[DFT (PBEsol)] ZnCdMgSe3 (No. 1): static dielectric constant = 9.4
[DFT (PBEsol)] Zn2BeCdS4 (No. 156): static dielectric constant = 8.9
[DFT (PBEsol)] Li2CaI4 (C2/m): static dielectric constant = 6.2
[DFT (r2SCAN)] Cu2SrSiS4 (No. 121), (001) in-plane biaxial strain of +1.2%: static dielectric constant = 10.4
[DFT (r2SCAN)] Au2RbCs3AsP (No. 6), at the lattice parameters of Cs3KAu2AsP (remark: doubtful): static dielectric constant = 12.5
[DFT (r2SCAN)] Al2GeSe (No. 122), (001) in-plane biaxial strain of +3%: static dielectric constant = 12.8
[DFT (PBEsol)] PbMgSSe (No. 12) (remark: doubtful): static dielectric constant = 40.9
[DFT (PBEsol)] Li4KNBr2 (No. 166) (remark: doubtful): static dielectric constant = 9.9
[DFT (r2SCAN)] BeO (No. 136), under uniaxial strain of +3% in the [100] direction: static dielectric constant = 6.9; vs observed: unstrained BeO (P63mc): static permittivity 6.7 (ceramic)
[DFT (PBEsol)] SrCa2O3 (P-3m1), at 6 GPa: static dielectric constant = 14.7
[DFT (r2SCAN)] monoclinic wolframite NbScO4, uniaxial strain ∥ [001]: +2%, transverse dimensions constant: static dielectric constant = 27.9
[DFT (PBEsol)] Na2Ga2O2SSe (Pm): static dielectric constant = 7.4
[DFT (r2SCAN)] BiInO3 (Pna21), -1.2% biaxial strain in the (001) plane: static dielectric constant = 37.8; vs observed: BiInO3 (Pnma): static permittivity 45 (film, impedance analyser)
[DFT (r2SCAN)] Sc2RbCl7 (No. 65), (001) in-plane biaxial strain of -1.5%: static dielectric constant = 11.8
[DFT (LDA)] Ca2SrF6 (No. 162): static dielectric constant = 10.1
[DFT (r2SCAN)] SnInAlSrO6 (No. 146), +2% biaxial (11-20) strain at constant perpendicular cell length: static dielectric constant = 9.8
[DFT (PBEsol)] AuLaNaAs (No. 216) (remark: doubtful): static dielectric constant = 67.6
[DFT (PBEsol)] hexagonal Mg3BN3: static dielectric constant = 9.3
[DFT (r2SCAN)] Ra2AsI (No. 166), uniaxial strain ∥ [11-20]: -3%, transverse dimensions constant: static dielectric constant = 11.5
[r2SCAN+D3(BJ)-ATM] chalcopyrite AgGaS2 (I-42d): static dielectric constant = 8.9; vs observed: static permittivity 8.37 (chalcopyrite)
[DFT (r2SCAN)] ZnMgSSe (No. 160): static dielectric constant = 7.9
[DFT (r2SCAN)] KAuO2 (Cmcm), +1.5% biaxial strain in the (001) plane: static dielectric constant = 6.2
[r2SCAN+D3(BJ)] LuAuO2 (P63/mmc): static dielectric constant = 11.2
[DFT (r2SCAN)] BiCa4Te2I (No. 139): static dielectric constant = 12.6
[DFT (PBEsol)] Sc2Se2Te (No. 71) (remark: doubtful): static dielectric constant = 24.8
[DFT (r2SCAN)] Zn4BeSe2Te3 (No. 8), at 1 GPa: static dielectric constant = 9.7
[DFT (PBEsol)] rhombohedral NbKO3 (No. 160), uniaxial strain ∥ [1-100]: +1.5%, transverse dimensions constant: static dielectric constant = 38.9; vs observed: unstrained NbKO3 (Amm2): static permittivity 700 (293 K, approximate value)
[DFT (r2SCAN)] La2GeMoO8 (I-4), +2.4% biaxial strain in the (001) plane: static dielectric constant = 16.8
[DFT (r2SCAN)] RhAg2KF6 (No. 148), at the lattice parameters of RbAg2RhF6: static dielectric constant = 6.6
[DFT (PBEsol)] AlGaN2 (No. 123): static dielectric constant = 30.4
[DFT (PBEsol)] BiSc2LiO6 (No. 146), at 8 GPa: static dielectric constant = 15.1
[DFT (r2SCAN)] rutile GeO2 (No. 136), shear strain of +3.6% between the [001] and [100] directions: static dielectric constant = 13.0; vs observed: unstrained GeO2 (P42/mnm): static permittivity 14.5 (single crystal, in the basal plane, infrared reflectance)